Calculated properties

Crystal, Space group, Case, expt., Theory, Result
InGa3O6, Cm, biaxially strained by -2.4% in the (100) plane, -, DFT (PBEsol), volume 11.1 Å³/atom
TaO2F, P4/mmm, -, "TaO2F (perovskite-type with empty A site, Pm-3m): band gap = 4.1 eV (powder, diffuse reflectance)", HSE06@PBE, calculated smallest direct gap 4.383 eV
HgMnTe2, Cm, -, -, WC, largest spin moment on one atom 4.098 μB
La2ZrTiO7, Cmc2_1, "ε = +2% along [100], all other strain components zero", -, DFT (PBEsol), mean distance to the nearest neighbour 2.048 Å; shortest distance from Ti to its first shell of neighbours 1.784 Å; longest distance from Ti to its first shell of neighbours 2.180 Å
Co2PdSi6, I4/mmm, -, -, SevenNet-0 (machine-learned potential), bulk modulus 131 GPa
Cd3PSb, Pmm2, biaxially strained by -0.5% in the (001) plane, -, DFT (PBEsol), longest distance from Cd to its first shell of neighbours 3.530 Å; strain normal to the (001) plane 0.530 %
VSiC2, P63mc, -, -, PET-OMAD-S (machine-learned potential), lowest optical phonon at the zone centre (negative if imaginary) 118.1 cm⁻¹
TaSbO5, Pm, -, -, DFT (PBE), static dielectric constant 36.1